Calculated properties

[r2SCAN+U] rhombohedral manganese titanium oxide (MnTiO3) in R3c: heat of formation = -2.80 eV atom⁻¹ [lab value: MnTiO3 (pyrophanite, R-3): formation enthalpy = -1358.6 kJ/mol (298.15 K)]
[r2SCAN] Y2ZrSnO6 in C2: heat of formation = -3.25 eV atom⁻¹
[r2SCAN] tetragonal K5Ag4TbAu4F32 in P4: heat of formation = -1.96 eV atom⁻¹
[r2SCAN+U] orthorhombic titanium ruthenium oxide (Ti2RuO5) in Pmn21: heat of formation = -2.66 eV atom⁻¹
[r2SCAN] triclinic niobium fluoride (NbF) in P1: heat of formation = -2.04 eV atom⁻¹
[r2SCAN] orthorhombic scandium oxide (Sc2O3) in Ibam, nonmagnetic calculation: heat of formation = -3.76 eV atom⁻¹ [lab value: Sc2O3 (C-type (bcc), Ia-3): formation enthalpy = -1909 kJ/mol (298.15 K)]
[r2SCAN+rVV10] cubic CsPbBSe3 in P213: heat of formation = -0.74 eV atom⁻¹
[r2SCAN] tetragonal intermetallic VPd2Au in I4/mmm: heat of formation = -0.28 eV atom⁻¹
[r2SCAN] MnTiTe2 in P-3m1: heat of formation = -0.66 eV atom⁻¹
[r2SCAN] LiV2Cr2Co2B12 in Immm, no spin: heat of formation = -0.45 eV atom⁻¹
[r2SCAN] Nd2FeIrO6 in P21/c: heat of formation = -2.48 eV atom⁻¹
[r2SCAN+rVV10] triclinic niobium ruthenium tungsten telluride (NbRuWTe6) in P-1: heat of formation = -0.34 eV atom⁻¹
[r2SCAN] rhombohedral yttrium tantalum nitride (YTaN) in R-3m: heat of formation = -1.01 eV atom⁻¹
[r2SCAN+U+rVV10] monoclinic titanium tungsten oxide (TiW2O7) in Pc: heat of formation = -2.44 eV atom⁻¹
[r2SCAN+rVV10] orthorhombic bismuth iridium oxide (BiIr2O7) in Aea2: heat of formation = -0.93 eV atom⁻¹
[r2SCAN+rVV10] orthorhombic Rh2SbTe6 in Pca21, nonmagnetic calculation: heat of formation = -0.27 eV atom⁻¹
[r2SCAN+U] orthorhombic manganese oxide (MnO) in Pca21: heat of formation = -1.94 eV atom⁻¹ [lab value: MnO (Fm-3m): formation enthalpy = -385.2 kJ/mol (powder, tabulated thermochemical value)]
[r2SCAN] cubic yttrium tantalum nitride (YTa3N6) in Ia-3: heat of formation = -1.39 eV atom⁻¹
[r2SCAN] Sr5CoP4 in P21: heat of formation = -1.02 eV atom⁻¹
[r2SCAN] monoclinic CaB2TeO6 in Cc: heat of formation = -2.29 eV atom⁻¹
[HSEsol] hexagonal cesium protactinium selenide (CsPaSe3) in P63/mmc: heat of formation = -1.58 eV atom⁻¹
[r2SCAN] CaZnSnN2 in Pnma: heat of formation = -0.42 eV atom⁻¹
[r2SCAN] K4BN2Cl in P63/mmc: heat of formation = -0.89 eV atom⁻¹
[r2SCAN+rVV10] hexagonal tantalum iron arsenide (TaFe2As3) in P63/mcm: heat of formation = -0.18 eV atom⁻¹
[r2SCAN+rVV10] triclinic CoCu2GeAs3 in P-1: heat of formation = -0.08 eV atom⁻¹
[r2SCAN+U+rVV10] monoclinic VN2O7 in C2/m: heat of formation = -0.96 eV atom⁻¹
[r2SCAN] rhombohedral thallium copper oxide (TlCuO2) in R-3m: heat of formation = -0.66 eV atom⁻¹
[r2SCAN] orthorhombic copper gallium aluminum oxide (CuGaAl2O5) in Pmn21: heat of formation = -2.46 eV atom⁻¹
[r2SCAN+rVV10] monoclinic Ni2Zr(CN2)N2 in P21/c: heat of formation = -0.50 eV atom⁻¹
[r2SCAN] orthorhombic thulium manganese boride (TmMnB4) in Pbam: heat of formation = -0.70 eV atom⁻¹
[r2SCAN+U] trigonal lutetium copper cobalt oxide (LuCuCo2O4) in P-3m1: heat of formation = -1.95 eV atom⁻¹
[r2SCAN+rVV10] tetragonal Bi2Pd2O2Te in I4mm: heat of formation = -0.66 eV atom⁻¹